Simulation summary

TASK run on ordered In0.2Ga0.8P [Imm2], +4.5% uniaxial strain along [100] (remark: doubtful) finished: CBM effective mass = 0.41 m₀
HSE06@PBE run on LiPSe2 [Cc] finished: calculated lowest direct bandgap = 1.525 eV
PBEsol run on cubic perovskite SrSnO3 (remark: doubtful) finished: calculated band-gap energy = 1.30 eV [lab value: SrSnO3 (Pnma): band gap = 3.93 eV]
PBE run on monoclinic WO3 [P21/c], +1.5% biaxial strain in the (001) plane (remark: doubtful) finished: CBM effective mass = 0.36 m₀ [lab value: unstrained WO3 (P21/c): electron mass = 0.9 m_e (298 K, approximate value)]
PBE run on MnTe2 [Pa-3], +1.5% biaxial strain in the (110) plane finished: volume = 25.0 A^3/atom [lab value: unstrained MnTe2 (Pa-3): volume = 27.89 Å³/atom (diffraction)]
MACE-MPA-0 (machine-learned potential) run on CsSnI2Br perovskite [P4/mmm] finished: lowest zone-center optical phonon frequency (negative if imaginary) = -56.74 1/cm
GFN1-xTB (tight binding) run on GeSi2N4 [Pm], +1.6% uniaxial strain along [001] finished: calculated lowest direct bandgap = 3.745 eV
PET-OMAD-S (machine-learned potential) run on Pt2Pd2GeSi3 [Pm], +2% biaxial strain in the (001) plane finished: volume = 15.3 A^3/atom
LDA run on Ba3In2O5F2 [I4/mmm] finished: volume = 16.1 A^3/atom
LDA run on rock-salt AgCl [Fm-3m], -1.6% uniaxial strain along [001] finished: ⟨ε∞⟩ = 5.389, n∞ (orientational average) = 2.321, birefringence (ne − no) = 0.043 [lab value: unstrained AgCl (Fm-3m): electronic permittivity = 3.97, refractive index = 2.071 (at 589.3 nm)]
PBEsol run on WVS4, two-dimensional structure, +1.5% biaxial strain in its plane finished: E_vac − EF = 5.92 eV
PET-OMat-S (machine-learned potential) run on ScVC2 [R-3m], -1.2% biaxial strain in the (10-10) plane finished: E(ε) − E(0) = 4.484 meV/atom, ⟨σ∥⟩ (tension positive) = -5.701 GPa
r2SCAN run on VCoSi [F-43m], +2% biaxial strain in the (001) plane finished: E(ε) − E(0) = 12.15 meV/atom, ⟨σ∥⟩ (tension positive) = 7.314 GPa
PBE run on GaAlN2 [Cm] finished: ΔE vs. Pm order = -3.590 meV/atom
PBEsol run on CoRuTa4 [P4/mmm] finished: E_form = 0.28 eV atom⁻¹
HSE06@PBE run on K4AlTaCl12 [R-3m], +0.8% biaxial strain in the (10-10) plane finished: calculated lowest direct bandgap = 2.872 eV
MACE-MPA-0+D3(BJ) (machine-learned potential) run on Li2TaSbO6 [R-3] finished: lowest zone-center optical phonon frequency (negative if imaginary) = -130.1 1/cm
PBEsol run on ScTaO4 [Cmc21] finished: cell parameter a = 3.718 Å, length of lattice vector b = 15.71 Å, c-axis length = 5.199 Å, D_calc = 6.338 g/cm^3, average nearest-neighbor distance ⟨dNN⟩ = 1.957 Å, shortest O–X distance (X in the first shell) = 1.843 Å
PET-MAD-S 1.6 (machine-learned potential) run on Pd2In [P63/mmc] (remark: without LO-TO splitting) finished: highest Γ-point phonon frequency = 201 1/cm
PBE+D3(BJ) run on LaOI [P4/nmm] finished: lowest zone-center optical phonon frequency (negative if imaginary) = 64.70 1/cm, ⟨ε∞⟩ = 5.009, n∞ (orientational average) = 2.238, birefringence (ne − no) = -0.124
r2SCAN+D3(BJ)-ATM run on Bi4Te2Se [R-3m] (remark: doubtful: it includes the strain energy of another functional's geometry) finished: E_form = -0.23 eV atom⁻¹
rSCAN run on LaZn5 [P6/mmm] finished: volume = 17.7 A^3/atom [lab value: volume = 18.36 Å³/atom (296 K, diffraction)]
PBE+D3(BJ) run on CdO [Pmn21], on the lattice of SnO (remark: doubtful) finished: average nearest-neighbor distance ⟨dNN⟩ = 2.262 Å, average of the 3 shortest interatomic distances from the Cd site = 2.277 Å
vdW-DF-cx run on NaInClBr [P4mm] finished: volume = 26.0 A^3/atom
PBE run on HfSnO4 [I41md] (remark: without LO-TO splitting) finished: highest Γ-point phonon frequency = 746 1/cm
PBEsol run on CsMn2P2 [I4/mmm], +0.8% biaxial strain in the (001) plane finished: net magnetic moment μ = 0.71 μB per atom
MACE-MPA-0 (machine-learned potential) run on RuRh [P3m1] finished: E_form = 0.01 eV atom⁻¹
r2SCAN run on InBeN [Cmce] finished: near-Fermi-level density of states (DOS, window half-width ≈ 0.4 eV) = 0.091 states/eV per atom
MACE-MPA-0 (machine-learned potential) run on Ga2AlN3 [P3m1], -1.5% biaxial strain in the (0001) plane, other dimensions held finished: E(ε) − E(0) = 7.018 meV/atom, ⟨σ∥⟩ (tension positive) = -6.839 GPa
PBE+D3(BJ) run on SnNbS2Se2 [P3m1], at 2 GPa finished: ΔV/V = -3.892 %
PBE+D3(BJ) run on ordered WSe1.5Te0.5 [P3m1], +1% biaxial strain in the (0001) plane finished: volume = 21.2 A^3/atom
PBEsol run on PbSi3C2Ge2 [Pmm2] finished: D_calc = 5.376 g/cm^3, average nearest-neighbor distance ⟨dNN⟩ = 2.079 Å, cell parameter a = 3.118 Å, length of lattice vector b = 3.318 Å, c-axis length = 13.76 Å, average of the 2 shortest interatomic distances from the Pb site = 2.392 Å